We ran PBE on Pt3Ag5 in Pm and found that its density of states within about 0.2 eV of the Fermi level is 0.502 states/eV per atom.
We ran r2SCAN on AlInNSb in Pmm2, no. 25 and found that its density of states within about 0.2 eV of the Fermi level is 0.264 states/eV per atom and its mean Fermi velocity is 8.172 10⁵ m/s.
We ran BLYP on IrPd₂Au₃ in C2/m, no. 12 and found that its density of states within about 0.2 eV of the Fermi level is 1.001 states/eV per atom.
When Hf₃MoN₂ in Amm2, no. 38 (constrained to the Hf₃ZrN₂ lattice) is calculated with PBE, the density of states within about 0.2 eV of the Fermi level is 0.544 states/eV per atom.
When Sn₃TeSe₅ in P3m1, no. 156 is calculated with PBE+D3(BJ), the density of states within about 0.2 eV of the Fermi level is 0.183 states/eV per atom.
When CoPdNi₂Ge₄ in Pm, no. 6 (-2.4% (001) biaxial strain) is calculated with PBEsol, the density of states within about 0.2 eV of the Fermi level is 0.332 states/eV per atom, the energy relative to the unstrained cell is 12.14 meV/atom and the mean in-plane stress, positive in tension is -5.964 GPa.
When orthorhombic TaNi₃ is calculated with PBE, the density of states within about 0.2 eV of the Fermi level is 0.610 states/eV per atom.
When TiSi₂TaC₄ in P3m1, no. 156 ((11-20) biaxial strain, ε∥ = +1.6%, ε⊥ = 0) is calculated with BLYP, the density of states within about 0.2 eV of the Fermi level is 0.308 states/eV per atom.
We ran LDA on L10 NiFe in P4/mmm (+1% biaxial strain in the (110) plane) and found that its density of states within about 0.2 eV of the Fermi level is 0.794 states/eV per atom, its mean Fermi velocity is 3.665 10⁵ m/s, its spin polarisation near the Fermi level is -6.39 %, its largest spin moment on one atom is 2.297 μB, its energy relative to the unstrained cell is 1.698 meV/atom and its mean in-plane stress, positive in tension is 2.518 GPa. When unstrained NiFe (alloy, Fm-3m) is measured, the ordered moment is 2.6 μB (for Fe, neutron diffuse scattering).
When PdIn in Pm-3m, no. 221 is calculated with PBEsol, the density of states within about 0.2 eV of the Fermi level is 0.348 states/eV per atom, the mean Fermi velocity is 10.01 10⁵ m/s and the melting point is 1283 K. Measurements on it find a melting point of 1558 K.
We ran SCAN on CoAl₃ in Pm-3m, no. 221 (uniaxial strain ∥ [111]: +1.2%) and found that its density of states within about 0.2 eV of the Fermi level is 0.342 states/eV per atom and its mean Fermi velocity is 5.908 10⁵ m/s.
We ran r2SCAN on a freestanding sheet of V₃SnS₈ (remark: doubtful) and found that its density of states within about 0.2 eV of the Fermi level is 0.429 states/eV per atom.
We ran PBE on Sr2RuO2S2 in Imm2 (+1% uniaxial strain along [001]) and found that its density of states within about 0.2 eV of the Fermi level is 0.438 states/eV per atom, its energy relative to the unstrained cell is 0.674 meV/atom and its uniaxial stress, positive in tension is 1.173 GPa.
We ran r2SCAN on NiMo₂ in I4/mmm, no. 139 (constrained to the TiMo₂ lattice) and found that its density of states within about 0.2 eV of the Fermi level is 1.478 states/eV per atom.
When hexagonal close-packed molybdenum is calculated with LDA (VWN), the density of states within about 0.2 eV of the Fermi level is 1.289 states/eV per atom and the mean Fermi velocity is 5.221 10⁵ m/s.
When Ir₂AlSi₂ in P-3m1, no. 164 is calculated with PW91, the density of states within about 0.2 eV of the Fermi level is 0.214 states/eV per atom.
We ran PBE on Co3Ag3Sn2 in Pmm2 (+1% biaxial strain in the (100) plane) and found that its density of states within about 0.2 eV of the Fermi level is 1.022 states/eV per atom, its spin polarisation near the Fermi level is -66.63 %, its energy relative to the unstrained cell is 0.912 meV/atom and its mean in-plane stress, positive in tension is 0.982 GPa.
We ran PBE on Ta₂CrN₃ in P-6m2, no. 187 (at 4 GPa) and found that its density of states within about 0.2 eV of the Fermi level is 0.493 states/eV per atom.
When Ta₃WC₄ in C2/m, no. 12 (-1.5% (001) biaxial strain) is calculated with PBE, the density of states within about 0.2 eV of the Fermi level is 0.302 states/eV per atom, the energy relative to the unstrained cell is 12.05 meV/atom and the mean in-plane stress, positive in tension is -11.37 GPa.
We ran r2SCAN+rVV10 on AgCuSn in P3m1, no. 156 and found that its density of states within about 0.2 eV of the Fermi level is 0.311 states/eV per atom.
When Hf₃PtSi₄ in Pm, no. 6 (constrained to the Ti₃PtSi₄ lattice) is calculated with vdW-DF, the density of states within about 0.2 eV of the Fermi level is 0.396 states/eV per atom.
We ran PBEsol on HfZrTi₂Si₄ in Pm, no. 6 (+3% (010) biaxial strain) and found that its density of states within about 0.2 eV of the Fermi level is 0.344 states/eV per atom, its energy relative to the unstrained cell is 22.96 meV/atom and its mean in-plane stress, positive in tension is 7.415 GPa.
We ran PBEsol on SnCd₃Se₂Te₂ in C2/m, no. 12 ((001) biaxial strain, ε∥ = +2%, ε⊥ = 0) and found that its density of states within about 0.2 eV of the Fermi level is 0.129 states/eV per atom and its mean in-plane stress, positive in tension is 2.341 GPa.
We ran r2SCAN on CSi2 in P3m1 and found that its density of states within about 0.2 eV of the Fermi level is 0.180 states/eV per atom.